Simulation summary

| compound | space group | case | method | remark | result | experiment |
|---|---|---|---|---|---|---|
| C14H18Ag2Cl4N2 | #12 | - | rVV10 | - | lowest q = 0 optical phonon frequency ν_opt (minus sign if imaginary) -188.9 1/cm | - |
| MnYC2 | #63 | spins parallel | HSE06 | - | magnetic moment 0.48 μ_B/atom | - |
| Nb2Y2CSi2 | #12 | - | PET-OMat-S (machine-learned potential) | - | Hill shear modulus 60.50 GPa; aggregate Young's modulus Y (VRH) 155.6 GPa; Poisson's ratio (Voigt–Reuss–Hill average) 0.286; longitudinal sound speed in the polycrystalline material 6.094 km/s; polycrystalline transverse sound velocity 3.336 km/s; elastic Debye temperature θD 416.2 K | - |
| Cu8Pd | #139 | +1.2% uniaxial strain along [001] | PBEsol | - | strain energy 0.398 meV per atom; longitudinal stress in uniaxial tension (+) or compression (−) 1.087 GPa | - |
| PdNiPt10 | #10 | - | r2SCAN | - | average DOS within approximately ±0.4 eV of the Fermi level 0.978 states/eV per atom; spin polarization near the Fermi level -4.75 %; largest on-site spin moment 1.169 μ_B | - |
| LaPdAl | P-6m2 | - | PBEsol | - | E_f -0.69 eV/atom | - |
| AlRh7 | #225 | -0.75% biaxial strain in the (001) plane | GFN1-xTB (tight binding) | - | strain energy 1.298 meV per atom; average in-plane stress (σxx + σyy)/2 (tensile > 0) -2.282 GPa | - |
| InCuAg2 | #156 | at 16 GPa | SCAN | - | average volume per atom 15.2 Å³/atom | - |
| Ti2FeSi2 | #127 | - | PBEsol | - | average DOS within approximately ±0.2 eV of the Fermi level 0.619 states/eV per atom; spin polarization near the Fermi level -11.34 %; largest on-site spin moment 0.910 μ_B | - |
| C10H14O4Pt | P-1 | -2.4% biaxial strain in the (001) plane, other dimensions held | HSE06+D3 | - | calculated band gap 3.58 eV | - |
| In2Cd2AuRh | #123 | - | r2SCAN | doubtful: the k-mesh, or the interpolation on it, may be too coarse | lattice constant a 4.493 Å; c 26.37 Å | - |
| NiTa | #221 | - | mBEEF | - | average volume per atom 13.9 Å³/atom | - |
| PdS | P63/mmc | +2% biaxial strain in the (0001) plane | MACE-MPA-0 (machine-learned potential) | - | average volume per atom 17.0 Å³/atom | unstrained PdS (P42/m): volume = 17.07 Å³/atom (diffraction) |
| CdRb2GeO4 | #82 | - | PBEsol | - | average volume per atom 17.7 Å³/atom | - |
| Ag6Co | #166 | - | PBEsol | - | average DOS within approximately ±0.2 eV of the Fermi level 0.528 states/eV per atom; spin polarization near the Fermi level -48.73 %; largest on-site spin moment 1.771 μ_B | - |
| Ni10Mn | #12 | - | PET-OMat-S (machine-learned potential) | - | bulk modulus K 180 GPa | - |
| Sc5GaN6 | C2/m | - | HSE06 | - | calculated band gap 1.49 eV | - |
| Al2Cd2Se3Te2 | #164 | -3% biaxial strain in the (0001) plane | rev-vdW-DF2 | - | strain energy 15.38 meV per atom; average in-plane stress (σxx + σyy)/2 (tensile > 0) -3.014 GPa | - |
| NbPt3 | Pm-3m | -0.75% uniaxial strain along [001] | HSE06 | - | calculated band gap 0.00 eV | - |
| CuInSe | #166 | - | PBEsol | doubtful: the k-mesh, or the interpolation on it, may be too coarse | average DOS within approximately ±0.4 eV of the Fermi level 0.344 states/eV per atom | - |
| PtCo3 | #187 | - | LDA | - | E_f 0.05 eV/atom | - |
| Ba2Zn2GeSn | #187 | +3% uniaxial strain along [0001], other dimensions held | TASK | - | average DOS within approximately ±0.2 eV of the Fermi level 0.181 states/eV per atom | - |
| NbSn3S3Se5 | #156 | - | rev-vdW-DF2 | - | E_f -0.50 eV/atom | - |
| Y2LaCaTe4 | #74 | Imma order with 62% unlike pairs | PET-OMat-S (machine-learned potential) | - | Hill shear modulus 21.50 GPa; aggregate Young's modulus Y (VRH) 56.62 GPa; highest Γ-point phonon frequency of the simulation cell 167.7 1/cm; ΔE vs. P2/m order 18.92 meV per atom; Poisson's ratio (Voigt–Reuss–Hill average) 0.317; longitudinal sound speed in the polycrystalline material 3.734 km/s | - |